Computed values

Q: What does HSE06@PBE give for the (11-20) surface of wurtzite CdS in P63mc (8.4 Å film)?
A: The ionisation energy is 6.80 eV.
Experimentally, CdS (P63mc) has an ionisation energy of 7.26 eV (photoemission).

Q: What does r2SCAN meta-GGA give for the (11-20) face of ordered Ge0.75Si0.25 in R3m (H-terminated 11.8 Å slab)?
A: The ionisation energy is 4.51 eV.

Task: estimate the r2SCAN meta-GGA result for a (100) thin film of HfO2 (thickness ≈ 10 Å, Se substituted for the outermost O).
Answer: ionisation energy 6.00 eV

Task: estimate the HSE06@PBE result for a two-dimensional crystal of ordered In0.5Ga0.5S in R3m (2-layer) (remark: doubtful).
Answer: ionisation energy 6.82 eV